First-principles data

Within GGA-PBEsol, CoAuSi₄ (C2/m) (ε_biaxial = -0.8%, strain plane (101̄0) in the ordered-cell basis) is found to have a DOS within ~0.4 eV of E_F of 0.350 states/eV per atom.
Within GGA-PBEsol, BaScO₂I (C2/c) is found to have a lattice parameter along the a axis of 6.043 Å, a unit cell dimension b of 13.73 Å and a c of 5.654 Å.
Within r2SCAN+D3(BJ)-ATM, neutral interstitial hydrogen (Hᵢ) in gray Se (27-atom supercell at +3% (0001) epitaxial strain) is found to have a theoretical width of the largest electronic gap close to E_F of 0.557 eV and a theoretical energy gap between occupied and unoccupied states of 0.000 eV. In experiments on undoped Se (hexagonal selenium, P3121), the band gap is 1.8 eV (quoted experimental value).
A (001) slab of ZnP₂O₆ (C2/c) (9.5 Å thick film) was studied in vdW-DF-cx, where its conduction band minimum below the vacuum level equals 4.91 eV.
Within GGA-PBEsol, the (001) surface of AlN (Fm-3m) (8.1 Å film) is found to have a surface energy per unit area of 1.55 J m⁻².
A (010) film of TiRuO4 (about 13 Å thick ({110} on the underlying tetragonal axes), with S for the outermost O) was studied in r2SCAN meta-GGA (remark: doubtful), where its electron work function equals 5.60 eV.
Within GGA-PBEsol, a neutral rhenium vacancy (V_Re) in Re₃As₂S₃ (P6̄2m) (relative to the pure elements, supercell of 24 atoms) is found to have an E_form of -0.78 eV.
A neutral oxygen vacancy (V_O) (site 3 of 4) in WGe₂SiO₈ (Cmm2) (relative to the pure elements, supercell of 24 atoms) was studied in GGA-PBEsol, where its E_form equals 4.66 eV.
A (111) slab of γ′-NbCo₃ (12.4 Å thick film) was studied in GGA-PBE, where its DOS within ~0.2 eV of E_F equals 1.355 states/eV per atom.
Within rev-vdW-DF2, PtPdSe2S2 (Pc) is found to have an average spacing between adjacent layers of 3.900 Å.
A neutral zirconium vacancy (V_Zr) in gamma-CuTi-type ZrAg (Zr-rich limit, 32-atom supercell) was studied in GGA-PBEsol, where its E_form equals 2.88 eV.
Within DFT-LDA, PAsO₄ (Pnma) is found to have a theoretical energy band gap of 4.79 eV.
Within GGA-PBEsol, SnPbSi₄Ge₆ (P1) is found to have an avg. distance from Pb to its 4 NNs of 2.664 Å.
Within DFT-LDA, a (001) slab of rock-salt SnTe (9.4 Å thick film) (remark: doubtful: it includes the strain energy of another functional's geometry) is found to have a surface energy per unit area of 0.34 J m⁻².
La₂NbCrGe₆ (P3̄m1) was studied in optB88-vdW (remark: doubtful: it includes the strain energy of another functional's geometry), where its mixing enthalpy with respect to P63/mmc LaCrGe₃ and P63/mmc LaNbGe₃ equals 13.21 meV per atom.
Within HSE06 hybrid DFT, SnGeSSe (R3m) is found to have a theoretical width of the largest electronic gap close to E_F of 0.624 eV and a theoretical energy gap between occupied and unoccupied states of 0.624 eV.
A 2D sheet of AlVSe₂Te₂ (Pm) (1 ML) was studied in DFT-LDA (remark: doubtful: it includes the strain energy of another functional's geometry), where its E_f equals -0.39 eV atom⁻¹.
Within GGA-PBE, a (100) slab of TiMoSi₂ (Pmn2₁) (7.9 Å thick film) is found to have a DOS within ~0.2 eV of E_F of 0.732 states/eV per atom.
BiSbSe₂Te (Cm) was studied in mBJ, where its harmonic mean of the directional hole effective masses equals 0.153 m_0.
Within PBE+D3(BJ), a 2D sheet of 1T-PtSe₂ (P3̄m1) (1 ML) is found to have a theoretical minimum direct band gap of 1.540 eV.
A (112̄0) slab of CoCuAl₃ (P3m1) (4.0 Å thick film) was studied in optB86b-vdW (remark: doubtful: it includes the strain energy of another functional's geometry), where its surface energy per unit area equals 1.78 J m⁻².
Rh (Fm-3m) was studied in GGA-PBEsol, where its N(E_F) equals 1.255 states/eV per atom and its avg. Fermi velocity v_F equals 6.275 10⁵ m/s.
tetragonal BaTiO3 (P4mm) was studied in GGA-PBE, where its mean clamped-ion dielectric constant equals 5.826 and its long-wavelength index of refraction (isotropic average) equals 2.414. In the lab, BaTiO3 (P4mm) shows an electronic permittivity of 5.4 and a refractive index of 2.49 (at 514 nm).
A (111) slab of L12 Ni₃Fe (Pm3̄m) (4.0 Å thick film) was studied in GGA-PBEsol, where its electron work function equals 5.13 eV.
Within PBE+D3, epsilon-Cu₃Sn (Pmmn) is found to have a DOS within ~0.2 eV of E_F of 0.260 states/eV per atom.
A (100) slab of In₂GaP₃ (I4̄m2) (6.1 Å thick film) was studied in PBE+D3(BJ), where its conduction band minimum below the vacuum level equals 4.74 eV.
A (110) slab of BiNbTe₄ (Imma) (11.4 Å thick film) was studied in AM05, where its electron work function equals 4.90 eV.
Within MACE-MPA-0 (machine-learned potential), a neutral gallium vacancy (V_Ga) (6-fold site) in GaAlO₃ (Cm) (relative to the pure elements, supercell of 30 atoms) is found to have an E_form of 9.64 eV.
Fe₉In₂GeC₃ (P3̄m1) was studied in LAK, where its DOS within ~0.4 eV of E_F equals 0.623 states/eV per atom, its spin polarisation of the electronic states near the Fermi level equals -58.48 % and its maximum local spin moment equals 2.309 Bohr magnetons.
Within PBE+D3(BJ), a 2D sheet of Hf₂ZrS₃Se₃ (Cm) (2 layers thick) is found to have a mean nearest-neighbour (NN) spacing of 2.580 Å, a separation of the outermost nuclei along the surface normal of 9.222 Å and an average spacing between adjacent layers of 5.973 Å.
A lead atom occupying a gallium lattice site (Pb_Ga) (site 2 of 4) in Ca₃Ga₈ (C2/m) (substitution level 1/24) was studied in GGA-PBEsol, where its lattice parameter along the a axis equals 6.050 Å, its unit cell dimension b equals 25.52 Å, its c equals 4.252 Å, its average nearest-neighbor distance at the 3-coordinate dopant site equals 2.650 Å and its ΔV_atom/V_atom equals 2.370 %.
A silicon atom occupying an aluminum lattice site (Si_Al) in PbAl₂O₄ (Ama2) (substitution level 1/12) was studied in WC, where its theoretical width of the largest electronic gap close to E_F equals 3.772 eV and its theoretical energy gap between occupied and unoccupied states equals 0.000 eV.